Computed values

Compound & Symmetry & System & Method & Remark & Result & experiment \\
\hline
Na2Mn3RuO8 & P63mc, No. 186 & - & r2SCAN & - & largest spin moment on one atom 3.850 μB & - \\
SrNi2AuGe & P4/nmm, No. 129 & - & PBE & - & largest spin moment on one atom 0.000 μB & - \\
Mg3Eu4Ga2Sn3 & P63/mmc, No. 194 & - & PBE+U & - & largest spin moment on one atom 6.800 μB & - \\
LaMnFeGe2 & I-4m2, No. 119 & - & PBEsol & - & largest spin moment on one atom 2.668 μB & - \\
Eu2YCo & Pnma, No. 62 & - & PBE+U & - & largest spin moment on one atom 6.800 μB & - \\
LiV2O5 & Pmn21, No. 31 & - & PBE+U & - & largest spin moment on one atom 1.020 μB & - \\
MnPS3 (manganese thiophosphate) & C2/m, No. 12 & +1.5% uniaxial deformation along [010] & LDA & - & largest spin moment on one atom 4.340 μB & unstrained MnPS3 (monoclinic layered, antiferromagnetic, C2/m): ordered moment = 4.43 μB (for Mn, neutron powder diffraction) \\
FePO3 & R3m, No. 160 & (0001)-plane biaxial strain: -1% & PBEsol & - & largest spin moment on one atom 3.735 μB; energy relative to the unstrained cell 2.311 meV/atom; mean in-plane stress, positive in tension -2.577 GPa & - \\
SmSbTe & P4/nmm, No. 129 & - & HSE06 & doubtful: the run may have ended in a false, metastable or unconverged electronic or spin state & largest spin moment on one atom 5.035 μB & - \\
Mn9Ag2CuO16 & C222 & - & r2SCAN & - & largest spin moment on one atom 4.450 μB & - \\
Na3Cr4Co5O16 & P1, No. 1 & - & r2SCAN & - & largest spin moment on one atom 2.850 μB & - \\
PdV2O4 & Imma, No. 74 & - & r2SCAN & - & largest spin moment on one atom 2.000 μB & - \\
Tl3V5O14 & P31m & - & r2SCAN & - & largest spin moment on one atom 0.000 μB & - \\
Co3Sn2S2 & R-3m, No. 166 & spin-polarized, FM & PBEsol & - & largest spin moment on one atom 0.339 μB & Co3Sn2S2 (rhombohedral shandite, R-3m): ordered moment = 0.3 μB (for Co, earlier transport measurements as cited) \\
HgMnTe2 & P-4m2 & - & r2SCAN & not the ground state & largest spin moment on one atom 4.404 μB & - \\
NiO (nickelous oxide) & R-3m, No. 166 & (0001)-plane biaxial strain: +3% & PBEsol & - & largest spin moment on one atom 1.330 μB; energy relative to the unstrained cell 11.36 meV/atom; mean in-plane stress, positive in tension 7.449 GPa & unstrained NiO (NaCl type, rhombohedrally distorted, R-3m): ordered moment = 1.8 μB (for Ni) \\
InMnZrF7 & Cmcm, No. 63 & - & PBE+U & - & largest spin moment on one atom 4.690 μB & - \\
NaFeTlO3 & Fddd, No. 70 & - & r2SCAN & - & largest spin moment on one atom 4.010 μB & - \\
CdCoF4 & Cmmm & +1.5% shear strain between [001] and [100] & PBEsol & - & largest spin moment on one atom 2.616 μB; energy relative to the unstrained cell 0.512 meV/atom; shear stress 0.532 GPa & - \\
Ba3HgCrO6 & C2/c, No. 15 & - & PBE+U & - & largest spin moment on one atom 2.150 μB & - \\
NaCrTeS4 & P2/m, No. 10 & - & PBEsol & - & largest spin moment on one atom 2.696 μB & - \\
BiMnS3 & C2/m & +2.25% biaxial strain in the (010) plane & r2SCAN+rVV10 & - & largest spin moment on one atom 3.050 μB & - \\
CdMn2ZnSe4 & Pm & +3% biaxial strain in the (100) plane, other dimensions held & PBE & - & largest spin moment on one atom 4.152 μB; mean in-plane stress, positive in tension 3.098 GPa & - \\
calcite-type nickelous carbonate & - & (0001) plane strained biaxially by +1%, remaining dimensions unchanged & mBJ & - & largest spin moment on one atom 1.829 μB & NiCO3 (R-3c): ordered moment = 1.9 μB (for Ni, at 4.5 K, by neutron diffraction, on a powder) \\
LaFe2CoSi2 & P6/mmm, No. 191 & - & PBE & - & largest spin moment on one atom 0.710 μB & - \\
SrCr3Fe4O12 & Im-3, No. 204 & - & PBE+U & - & largest spin moment on one atom 4.210 μB & - \\
Mg3Mn9O16 & C2, No. 5 & - & PBE+U & - & largest spin moment on one atom 4.550 μB & - \\
PbBiFeTiO6 & Imm2, No. 44 & (001)-plane biaxial strain: +3% & r2SCAN & - & largest spin moment on one atom 4.035 μB; energy relative to the unstrained cell 11.48 meV/atom; mean in-plane stress, positive in tension 4.538 GPa & - \\
Na2Mn2AsSb & P4mm, No. 99 & (001)-plane biaxial strain: -2.25% & LAK & - & largest spin moment on one atom 3.901 μB & - \\
Sr4RuIrO8 & C2/m, No. 12 & (010)-plane biaxial strain: -3% & r2SCAN & doubtful & largest spin moment on one atom 1.276 μB & - \\
MnBi2Se4 & - & freestanding sheet & SCAN & - & largest spin moment on one atom 4.394 μB & - \\
spinel cadmium thiochromite & - & - & PBE & - & largest spin moment on one atom 2.721 μB & ordered moment = 3 μB (normal cubic spinel, single crystal, for Cr, 2 K, SQUID magnetometry) \\